DFT results

* Co₄NiGe (P6̄m2, #187), at 7.5 GPa: PET-OMat-S (machine-learned potential) volume per atom 11.0 Å^3/atom
* Ni₄GeSi₃ (Pm, #6), biaxially strained by -2.4% in the (001) plane: DFT (LDA) volume per atom 11.5 Å^3/atom
* ferroelectric LN (R3c, #161), biaxially strained by +1.6% in the (101̄0) plane: DFT-PBEsol volume per atom 10.7 Å^3/atom [measured: unstrained LiNbO3 (R3c): volume = 10.62 Å³/atom (diffraction)]
* Co₁₀NiAg (P3m1, #156): DFT-PBE volume per atom 11.5 Å^3/atom
* chalcopyrite zinc germanium arsenide (I4̄2d, #122), uniaxial strain ε = +1.5% along [001]: DFT (LDA) volume per atom 22.2 Å^3/atom [measured: unstrained ZnGeAs2 (I-42d): volume = 22.40 Å³/atom (diffraction)]
* TlCoAsO₄ (C2/c, #15): PBE+U volume per atom 18.2 Å^3/atom
* TaVO₅ (P2₁/m, #11): PET-MAD-S 1.6 (machine-learned potential) volume per atom 12.9 Å^3/atom [measured: TaVO5 (Pnma): volume = 16.19 Å³/atom (diffraction)]
* K₂BiNbO₆ (P4/mmm, #123): PET-OMat-S (machine-learned potential) volume per atom 14.4 Å^3/atom